Computed values

- Li2C2N2SeS [P1], P1 order with 56% unlike pairs: HSE06 total energy with respect to the Pm-ordered phase -0.257 meV per atom
- Ti₂Sn [P6₃/mmc, No. 194]: HSE06 B0 129 GPa
- CsCN [Cc, No. 9], at 0.5 gigapascals: DD-r2SCANH calculated direct band gap 9.228 eV
- D022 NbAl3 [I4/mmm], +2.25% shear strain between [100] and [001]: PBEsol+DMFT largest screened d-shell local moment in the paramagnetic phase 0.058 μB, largest instantaneous d-shell magnetic moment 1.699 μB, quasiparticle mass renormalization 1.084
- IrAlO₄ [I4₁md, No. 109]: vdW-DF density of electronic states g(E) within roughly 0.4 eV on either side of the Fermi level 0.328 states/eV per atom
- La₂Rh₄FeAs₃ [P-4m2, No. 115]: AM05 magnetic moment per atom 0.30 μB per atom
- anhydrous copper nitroprusside (FeCuC₅N₆O), +1.6% (110) biaxial strain: PBEsol+DMFT calculated band-gap energy 1.93 eV
- ZrTiSSe₃ [Pm, No. 6], +1.5% [001] uniaxial strain, lateral dimensions fixed: LDA calculated band-gap energy 0.00 eV
- La₄TiZrO₁₀ [Amm2, No. 38]: PBEsol enthalpy of formation -3.42 eV atom⁻¹
- Nb₆V [C2/m, No. 12]: PET-OMat-S (machine-learned potential) enthalpy of formation 0.03 eV atom⁻¹
- TiO [P-62m, No. 189]: GFN1-xTB (tight binding) atomic volume 10.1 Å³/atom; vs observed: TiO (Fm-3m): volume = 9.89 Å³/atom (diffraction)
- Ge₂RhSe₂Te₂ [C2/m, No. 12]: mBEEF calculated band-gap energy 0.00 eV
- Fe2YO [Imma], -1% uniaxial strain along [010]: PBEsol+DMFT (remark: doubtful: the result may have an error that comes from the set-up or the analysis) largest screened d-shell local moment in the paramagnetic phase 0.916 μB, largest instantaneous d-shell magnetic moment 1.945 μB, quasiparticle mass renormalization 2.493
- Zr₂WGe₆ [C222, No. 21]: PET-OMat-S (machine-learned potential) (remark: without LO-TO splitting) highest Γ-point phonon frequency 255 cm-1
- Ti₈Cr [I4/mmm, No. 139]: PBEsol density of electronic states g(E) within roughly 0.2 eV on either side of the Fermi level 1.831 states/eV per atom
- Ti₃CrAl₂C₂ [P3m1, No. 156]: SevenNet-0 (machine-learned potential) GH 60.29 GPa, Hill-averaged Young's modulus 159.7 GPa, elastic constant C11 244.8 GPa, elastic constant C12 120.3 GPa, elastic constant C13 106.0 GPa, elastic constant C33 214.1 GPa
- Zr₅S₄ [I4/m, No. 87], +1.5% (001) biaxial strain: WC calculated band-gap energy 0.00 eV
- Ga₅N₃As₂ [R3m, No. 160], using the Ga₅N₃P₂ cell parameters: PBEsol density of electronic states g(E) within roughly 0.2 eV on either side of the Fermi level 0.116 states/eV per atom
- La2CoFeSi4 [Amm2]: N12 density of electronic states g(E) within roughly 0.2 eV on either side of the Fermi level 0.509 states/eV per atom
- Pt2RhCoAl4 [Cmmm]: r²SCAN density of electronic states g(E) within roughly 0.2 eV on either side of the Fermi level 0.286 states/eV per atom
- Mg₄AgAl₃ [P4/mmm, No. 123]: HSEsol+SOC atomic volume 18.7 Å³/atom
- NiPbH₆ [R-3m, No. 166]: PBEsol atomic volume 8.7 Å³/atom
- Ni4AgSe8 [F-43m]: r²SCAN (remark: doubtful: the cells may be in different spin or electronic states, so their differences needn't come from the stated change) enthalpy of formation -0.27 eV atom⁻¹
- Te [C2/c, No. 15]: r2SCAN+D3(BJ) calculated band-gap energy 0.66 eV; vs observed: Te (hexagonal, P3121): band gap = 0.34 eV
- Y₂Ru₃Au [R-3m, No. 166], using the Y₂Ru₃Cu cell parameters: r²SCAN mean nearest-neighbour distance 2.777 angstrom, mean bond length between the Au site and its 6 nearest neighbours 2.653 angstrom
- LiTiRhPb [F-43m, No. 216]: optB88-vdW atomic volume 16.8 Å³/atom
- CeLaCd₃Pb₃ [P-4m2, No. 115]: PBEsol enthalpy of formation -0.37 eV atom⁻¹
- C₁₂H₁₆CdN₂S₈ [C2/m, No. 12], -0.8% (010) biaxial strain: rVV10 atomic volume 13.6 Å³/atom
- Hf3TiC2Se2 [P-3m1]: r²SCAN mass density 10.44 g/cm³, mean nearest-neighbour distance 2.383 angstrom, unit cell dimension a 3.395 angstrom, lattice parameter c 24.40 angstrom, mean bond length between the Se site and its 6 nearest neighbours 2.730 angstrom
- BeCdHgS₃ [Cm, No. 8]: PET-MAD-S 1.6 (machine-learned potential) (remark: without LO-TO splitting) highest Γ-point phonon frequency 550 cm-1
- In₅AlP₂As₄ [P4mm, No. 99]: PBEsol enthalpy of formation -0.05 eV atom⁻¹
- Ta₂CrFe [Pm-3m, No. 221]: PBEsol density of electronic states g(E) within roughly 0.4 eV on either side of the Fermi level 0.720 states/eV per atom, spin polarization near EF 8.75 %, maximum site-projected spin moment 0.502 μB, total energy with respect to the Fm-3m-ordered phase 4.439 meV per atom